First-principles data

Q: What does a learned potential (on structures that it relaxed and DFT didn't) give for ordered Ga$_{0.75}$Al$_{1.25}$O$_{3}$ (Imma) (ion: Cu, by: interstitial, directions: 1)?
A: The copper interstitial migration energy along the most favorable pathway (machine-learning potential) is 3.61 eV.

Q: What does r2SCAN+rVV10 give for ordered Sb$_{2}$Te$_{0.5}$Se$_{2.5}$ (R$\bar{3}$m)?
A: The formation energy is -0.2 eV/atom.

Q: What does HSE06 give for ScLi$_{5}$F$_{8}$ (P4$_{3}$32)?
A: The calculated energy band gap is 9.2 eV.

Q: What does r2SCAN give for the (0 1 0) surface plane of Nb$_{2}$Si$_{3}$As (Cmcm) (slab: large)?
A: The H adsorption energy (r2SCAN) is 0.00 eV, the CO adsorption energy (r2SCAN) is -0.53 eV and the r²SCAN adsorption energy difference ΔE_H − ΔE_CO is 0.54 eV.

Task: estimate the r2SCAN result for Mg$_{2}$PbO$_{4}$ (P4$_{1}$22).
Answer: density ρ 6.20 g/cm3 and cohesive energy (E$_{coh}$) 4.62 eV/atom

Task: estimate the r2SCAN result for NbGaBa$_{2}$O$_{6}$ (P6$_{3}$/mmc).
Answer: bulk modulus B$_{0}$ 152 GPa

Q: What does r2SCAN give for chalcopyrite FeAgSe$_{2}$?
A: The modulus of rigidity (G) is 13 GPa and the modulus of elasticity in tension is 37 GPa.

Q: What does DD-r2SCANH with spin-orbit coupling give for wurtzite-derived MoZn$_{3}$N$_{4}$?
A: The calculated energy band gap is 3.6 eV.

Q: What does r2SCANh give for IrGa$_{8}$In$_{9}$Cu$_{18}$O$_{36}$ (P$\bar{3}$m1)?
A: The calculated band gap including spin-orbit coupling is 1.53 eV, the density ρ is 6.60 g/cm3 and the energy relative to competing phases is 60 meV atom⁻¹.

Q: What does r2SCAN+rVV10 give for VGaI$_{2}$Cl (Cmcm) (remark: the magnetic order is undecided)?
A: The magnetic moment is 0.6 μB per atom.

Q: What does r2SCAN give for MgK$_{6}$O$_{4}$ (P6$_{3}$mc)?
A: The magnetic moment is 0.0 μB per atom.

Task: estimate the r2SCAN+rVV10 result for D022 Pd$_{3}$Nb.
Answer: mean atomic volume 15 Å³ per atom
Experimentally, it has a volume of 15.01 Å³/atom (diffraction).

Task: estimate the r2SCAN+rVV10 result for TiInSc$_{7}$Mg$_{2}$Te$_{14}$Se$_{2}$ (R3m).
Answer: formation energy -1.3 eV/atom

Q: What does r2SCAN+rVV10 give for WKO$_{3}$ (P6$_{3}$/mmc)?
A: The magnetic moment is 0.0 μB per atom.

Task: estimate the r2SCAN result for the (1 0 0) surface plane of Sc$_{3}$BaS$_{4}$ (I4/mmm).
Answer: work function 1.8 eV

Q: What does r2SCAN give for NaLiWO4 (P4122)?
A: The high-frequency dielectric constant ε$_{∞}$ (r2SCAN) is 2.93.

Q: What does r2SCAN+rVV10 give for Sc$_{8}$Te$_{7}$ (I4/mmm)?
A: The density ρ is 5.37 g/cm3, the cohesive energy (E$_{coh}$) is 4.57 eV/atom and the density of states at the Fermi level is 0.367 per eV per atom.

Q: What does r2SCAN give for the (20-1) surface of Cr4Nb9S16 (C2)?
A: The work function is 4.3 eV.

Task: estimate the r2SCAN result for the (1 1 1) surface plane of AlGaZnTa (Pmmm).
Answer: E$_{surf}$ 0.9 J/m^2

Task: estimate the r2SCAN result for Zr$_{3}$MgN (Pm$\bar{3}$m).
Answer: mean atomic volume 18 Å³ per atom

Q: What does r2SCAN give for Zr$_{6}$Sc$_{3}$C$_{8}$ (P$\bar{3}$1m)?
A: The mean atomic volume is 14 Å³ per atom.

Task: estimate the r2SCAN+rVV10 result for AgNaKSeCl (Cmc2$_{1}$).
Answer: magnetic moment 0.0 μB per atom

Q: What does HSE06 give for TaAsO4 (Pna21)?
A: The mean atomic volume is 13 Å³ per atom.

Task: estimate the r2SCAN+rVV10 result for AlGaSbAs (I2$_{1}$2$_{1}$2$_{1}$).
Answer: density ρ 4.77 g/cm3, energy relative to competing phases 56 meV atom⁻¹ and cohesive energy (E$_{coh}$) 3.51 eV/atom